Computed values

Within r2SCAN, TaNb2Mo2Rh in I4mm, tetragonal (at p = 12 GPa) is found to have an electronic DOS in a window of about ±0.4 eV centered on the Fermi energy of 0.616 states/eV per atom.
Within PBEsol, InAl3N3As in Pm, monoclinic is found to have an E_form of -0.70 eV per atom.
Within HSE06, Rb4SSe in P4/mmm, tetragonal (biaxially strained by +1% in the (001) plane) is found to have a calculated band gap Eg of 2.75 eV.
CClN in Pmmn, orthorhombic (at p = 6 GPa) was studied in PET-OMAD-S+D3(BJ) (machine-learned potential), where its mean atomic volume equals 14.0 Å³ per atom. When CClN (Pmmn) at ambient pressure is measured, the volume is 21.63 Å³/atom (diffraction).
LiSb3O4Cl2 in Amm2, orthorhombic (biaxially strained by +1% in the (100) plane) was studied in HSE06 (remark: without LO-TO splitting), where its top zone-centre optical mode equals 585 cm⁻¹.
Within PET-OMAD-S (machine-learned potential), Ca2PtAu5Al4 in Cmmm, orthorhombic is found to have an incompressibility of 104 GPa.
Within r2SCAN, hexagonal Ga2S3 (biaxially strained by +1% in the (0001) plane) is found to have a total energy per atom referenced to zero strain of 0.975 meV/atom and a mean in-plane stress σ∥ (positive = tensile) of 0.687 GPa.
Within HSE06, Co2Cu5Ni in P2/m (remark: doubtful: the cell isn't fully relaxed) is found to have an electronic DOS in a window of about ±0.4 eV centered on the Fermi energy of 0.233 states/eV per atom, a spin polarisation near the Fermi level of -5.81 %, a highest Γ-point phonon frequency of the simulation cell of 249.4 cm⁻¹, a largest on-site spin moment of 2.266 μ_B and a formation energy referenced to the R-3m phases of CoNi3 and CoCu3 of 0.974 meV/atom.
BaTiIrGa in F-43m, cubic was studied in LDA, where its calculated band gap Eg equals 0.00 eV.
InBiTa2O8 in P-1, triclinic (biaxially strained by +0.8% in the (001) plane) was studied in MACE-MPA-0 (machine-learned potential), where its total energy per atom referenced to zero strain equals 1.029 meV/atom and its mean in-plane stress σ∥ (positive = tensile) equals 1.544 GPa.
LiNbO3-type LiTaO3 was studied in r²SCAN+D3(BJ), where its ⟨ε∞⟩ equals 4.628, its n∞ (orientational average) equals 2.151 and its Δn (ne − no) equals 0.009. In experiments on it, the electronic permittivity is 4.53 (single crystal, along c, 300 K, infrared reflectivity fit), the refractive index is 2.176 (single crystal, n0) and the size of the birefringence is 0.006 (single crystal, at 589 nm).
GaAlAsSb in Pmm2, orthorhombic (at p = 3 GPa) was studied in PBEsol, where its calculated band gap Eg equals 0.18 eV.